Computed values

We ran PBE+D3(BJ) on a 2D sheet of ordered Mo₀.₅W₀.₅Se₂ (#12) (2 monolayers) and found that its ionization energy is 4.99 eV.
When a 2D sheet of rhombohedral GeSe (#160) (2 monolayers) is calculated with HSE06@PBE (remark: doubtful), the electron affinity is 4.29 eV. When GeSe (Pnma) is measured, the electron affinity is 4.27 eV (ionisation energy less the band gap).
We ran vdW-DF-C09 on Zr₃Hf₂SiCN₃ (#44) (remark: doubtful: it includes the strain energy of another functional's geometry) and found that its formation energy is -1.49 eV/atom.
When AuCoSi₂ (#26) is calculated with DFT (LDA) (remark: doubtful: it includes the strain energy of another functional's geometry), the formation energy is -0.32 eV/atom.
We ran DFT-PBEsol on LuGaO₃ (#161) and found that its mean electron effective mass is 0.37 m_e.
When ZrCo₂Si₂(100) (#139) (7.4 Å thick) is calculated with DFT-PBE (remark: doubtful: it includes the strain energy of another functional's geometry), the surface energy is 2.58 J/m2.
We ran GLLB-SC on zinc-blende GaP (F-43m) and found that its hole mass (harmonic mean over directions) is 0.240 m_e. As measured, GaP (F-43m) has a hole mass of 0.5 m_e (298 K).
We ran DFT-PBEsol on VTiO₄(100) (#119) (7.5 Å thick) and found that its net magnetic moment is 0.14 μB/atom.
When Pb₃STe₂(101̄0) (#164) (15.6 Å thick) is calculated with DFT-PBEsol, the electron affinity is 4.07 eV.
We ran DFT-PBE on the neutral point defect V_Si (next to 4 Ni) in Ni₄CoSi₁₀ (#71) (calculated in a cell of 30 atoms) and found that its mean outward shift of the defect site's first shell of neighbours is 0.039 Å and its largest shift of a host atom is 0.061 Å.
When ZnSiN₂(112̄0) (#160) (7.7 Å thick) is calculated with DFT-PBE (remark: doubtful: it includes the strain energy of another functional's geometry), the surface energy is 0.99 J/m2.
We ran DFT (LDA) on GaNiS₂Br₂ (#25) (remark: doubtful) and found that its net magnetic moment is 0.00 μB/atom.
When the (100) surface of Ni2InSb (Pmn21) (5.7 Å film) is calculated with DFT (LDA), the calculated band gap is 0.00 eV.
We ran WC on ordered PdGe₀.₅Si₀.₅ (#26) and found that its density of states within about 0.4 eV of the Fermi level is 0.260 states/eV per atom.
When CrS₂ (#122) is calculated with PET-OMat-S (machine-learned potential), the volume is 24.0 Å³/atom.
When MgZnCd4O6 (Cm) is calculated with LAK, the mean electron effective mass is 0.18 m_e.